Calculated properties

orthorhombic lead zirconium oxide, under biaxial strain of +3% in the (001) plane by hybrid DFT (HSE06) → cell parameter a 6.095 Å, b-axis lattice constant 12.15 Å, c lattice constant 8.062 Å, density ρ 7.710 g/cm^3, average nearest-neighbor distance 2.131 Å, d_min(Zr–first shell) 2.025 Å; vs experiment: PbZrO3 (orthorhombic antiferroelectric perovskite, Pbam): a = 5.884, b = 11.786, c = 8.228 Å (300 K, Pbam setting, powder XRD, on the paper's own axes); unstrained PbZrO3 (Pbam): density = 8.3 g/cm³
ordered Hg0.375Mg0.625S0.875Se0.125 (#156), under biaxial strain of +2% in the (0001) plane by PBE0@PBE → theoretical direct band gap 2.162 eV